Calculated properties

* L12 Cu3Au (Pm-3m): DFT-r2SCAN bulk modulus 161 GPa; vs observed: bulk modulus = 152 GPa
* SrVO(PO4) (C2/c, no. 15): r2SCAN+U mean field temperature 424 K, Curie Weiss temperature 424 K, magnon bandwidth 229 meV
* Ca8Mg2Sn (Immm, no. 71): DFT-r2SCAN interband ε2 (3 eV) 4.4, interband ε2 (5 eV) 3.0
* LiLa4RhO8 (Cmmm): DFT-r2SCAN net moment 0.00 μB/atom
* CsUOBr4 (C2/m, no. 12): r2SCAN+rVV10 net moment 0.00 μB/atom
* Zr5MoRu4 (P4/mmm, no. 123): DFT-r2SCAN energy of formation -0.56 eV/atom
* YbRe2 (P63/mmc): DFT-r2SCAN (remark: metallic, and in good metals electrons carry most of the heat) bulk over shear modulus 3.38, longitudinal sound speed 4.17 km/s, transverse sound speed 1.92 km/s, mean sound speed 2.16 km/s, Debye temperature 246 K, minimum lattice thermal conductivity 0.65 W/(m K)
* Sr6RhPd (Amm2, no. 38): r2SCAN+rVV10 plasma frequency 2.37 eV, rms Fermi velocity 3.74 ×10⁵ m/s, resistivity times mean free path 34.2 ×10⁻¹⁶ Ω m², lowest plasma frequency 1.99 eV, highest plasma frequency 2.59 eV, resistivity times mean free path along best axis 28.8 ×10⁻¹⁶ Ω m²